We ran rev-vdW-DF2 on ZrSn3Se8 in P-3m1 and found that its calculated band gap E_g is 0.00 eV. When niobium pentoxide (Nb2O5) in P-1 (at 16 GPa) is calculated with HSE06+D3, the calculated band gap E_g is 3.62 eV. Measurements on Nb2O5 (orthorhombic T-phase, Pbam) at ambient pressure find a band gap of 3.42 eV (powder, UV-vis spectroscopy). We ran HSE06+D3(BJ) on C2N2O6S2 in C2/c (at 4.5 GPa) and found that its calculated band gap E_g is 5.28 eV. When Y3Cu4Ge4 in Immm (+3% uniaxial strain along [001]) is calculated with DFT-PBEsol, the calculated band gap E_g is 0.00 eV. When BaSF in C2/m is calculated with DFT-HSE06, the calculated band gap E_g is 3.74 eV. Experimentally, BaSF (C2/m) has a band gap of 2.7 eV (optical reflectance). We ran DFT-r2SCAN on Ti2W5 in C2/m and found that its calculated band gap E_g is 0.00 eV. We ran SCAN+rVV10 on IrCuO4 in I41md and found that its calculated band gap E_g is 0.00 eV. We ran DFT-r2SCAN on V3Cr2C2N3 in R3m (remark: doubtful) and found that its calculated band gap E_g is 0.00 eV.